- Ga3Al2N5 (Cm): DFT (PBEsol) calculated bandgap 2.55 eV; vs experiment: Al0.4Ga0.6N (alloy, wurtzite, P63mc): band gap 4.22 eV (film, 295 K, optical transmission)
- strontium scandium vanadium oxide (Sr2ScVO6) (I4/m): DFT (PBEsol) calculated bandgap 1.41 eV
- Rb2ScInF6 (Fm-3m): HSE06 hybrid DFT calculated bandgap 4.88 eV
- (010) GeSc2SeTe3 surface (Imm2), 14.5 Å thick film: HSE06 hybrid DFT calculated bandgap 0.88 eV
- (11-20) HgZnSSe surface (P3m1), 8.1 Å thick film: HSE06@PBE calculated bandgap 2.28 eV
- CsSrBrCl2 (P4mm): LAK calculated bandgap 5.23 eV
- magnesium cadmium zinc oxide (Mg2CdZnO4) (P3m1), (11-20)-oriented surface, 8.2 Å thick film: DFT (PBE) calculated bandgap 1.65 eV
- GeSi5 (Imm2): DFT (PBEsol) calculated bandgap 0.55 eV
- gallium aluminum antimonide (Ga4AlSb5) (R3m), (11-20)-oriented surface, 6.6 Å thick film: DFT (PBE) (remark: doubtful: the gap is so narrow that the bands may be crossed or inverted) calculated bandgap 0.12 eV; vs experiment: Al0.2Ga0.8Sb (alloy, F-43m): band gap 0.94 eV (300 K, cast ingot, p-type 8.6e17 to 2.8e18 cm-3, optical)
- titanium nickel silicide (TiNiSi2) (Pmn2_1): revPBE calculated bandgap 0.00 eV
- (11-20) SnCdSeTe surface (R3m), 4.3 Å thick film: DFT (PBE) calculated bandgap 1.75 eV
- (010) PdSeS surface (Pca2_1), 5.7 Å thick film: DFT (PBEsol) calculated bandgap 0.00 eV; vs experiment: bulk PdSeS (alloy, Pbca): band gap 0.65 eV
- Sn2AsBr (Pmn2_1), freestanding sheet, 2L: DFT-LDA calculated bandgap 0.41 eV
- α-LiAlO2 (R-3m): HSE06@PBE calculated bandgap 7.95 eV
- hafnium titanium oxide (HfTiO4) (I-4m2), (100)-oriented surface, 7.8 Å thick film: HSE06 hybrid DFT calculated bandgap 4.70 eV; vs experiment: HfTiO4 (orthorhombic, Pbcn): optical gap 3.42 eV (nanostructure, nanocrystalline sputtered film, allowed indirect transition, optical transmission)
- Lu2VAsO8 (I-4m2): r2SCANh calculated bandgap 4.74 eV
- zinc tin oxide (ZnSnO3) (C2/m): PBE+U calculated bandgap 1.04 eV; vs experiment: ZnSnO3 (phase not stated): band gap 3.5 eV (1e+20 carriers per cm³)
- cadmium arsenide (CdAs), (010)-oriented slab, thickness ≈ 8 Å, Bi substituted for the outermost As: DFT (PBE) calculated bandgap 0.29 eV
- Sb3GaSeS3Te2 (Cm): HSE06 hybrid DFT calculated bandgap 0.80 eV
- (11-20) Ga3PAs2 surface (P3m1), 9.9 Å thick film: PBE0@PBE calculated bandgap 2.08 eV
- (110) M-YNbO4 surface, 14.4 Å thick film: HSE06@PBE calculated bandgap 5.49 eV; vs experiment: bulk YNbO4 (C2/c): band gap 4.1 eV (powder, absorption edge and luminescence excitation)
- gallium aluminum nitride (GaAlN2) (Pmn2_1), (100)-oriented surface, 6.3 Å thick film: DFT (PBEsol) calculated bandgap 2.30 eV
- (110) sphalerite ZnTe surface, 10.7 Å thick film: HSE06 hybrid DFT calculated bandgap 2.55 eV; vs experiment: bulk ZnTe (F-43m): band gap 2.26 eV (bulk)
- Hf2SnS5O, freestanding sheet: DFT (PBE) calculated bandgap 1.08 eV